First-principles data

wurtzite LiBr (P63mc) was studied in HSE06+D3, where its volume equals 23.4 Å3/atom. Measurements on LiBr (Fm-3m) find a volume of 20.81 Å³/atom (diffraction). the Zr$_{3}$InN(011) surface (No. 63) was studied in DFT-r2SCAN, where its γ$_{surf}$ equals 1.72 J m⁻². Within DFT-HSE06, CuHg$_{2}$BSe$_{4}$ (No. 82) is found to have a calculated minimum vertical gap between the valence and conduction bands of 0.76 eV and a calculated band gap including spin-orbit coupling of 0.66 eV. Within DFT-r2SCAN, the Mn$_{2}$B$_{3}$(131) surface (No. 63) (remark: on (131), O next to Mn, H to B and Mn) is found to have a kinetic barrier to dissociation of surface-bound H$_{2}$O with the r2SCAN meta-GGA of 0.83 eV, an activation barrier E$_{a}$ for dissociative adsorption of H$_{2}$O(g) calculated with the r2SCAN functional of 0.13 eV, a H$_{2}$O dissociated-state energy with the fragments next to each other (r2SCAN meta-GGA) of -0.44 eV and a TS energy for H$_{2}$O bond scission calculated with the r2SCAN meta-GGA of 0.133 eV. Within r2SCAN+rVV10, YNbSi (No. 129) is found to have a maximum local magnetic moment of 0.22 Bohr magnetons, a saturation magnetisation μ_0M_s of 0.13 T, a magnitude of the spin polarisation of the Fermi-level density of states of 29 % and a min(E$_{non}$-FM) − E$_{FM}$ of 8 meV per magnetic atom. the KInTe$_{2}$(211) surface (No. 140) was studied in DFT-r2SCAN, where its γ$_{surf}$ equals 0.26 J m⁻². Within r2SCAN, against HSE06's band edges, Mn on Ge's site in MgCdGe2P4 (I-4) is found to have a donor ionization energy ΔE$_{D}$ from the conduction band edge of 1.70 eV, an acceptor transition level relative to the valence band maximum of 0.85 eV and an ionisation energy of the defect's deepest level with respect to the closer band edge of 0.98 eV. Within HSE06 with spin-orbit coupling where it matters, over all directions, Sr$_{3}$Ga$_{2}$O$_{6}$ (No. 12) is found to have an electron effective mass of 0.36 mₑ.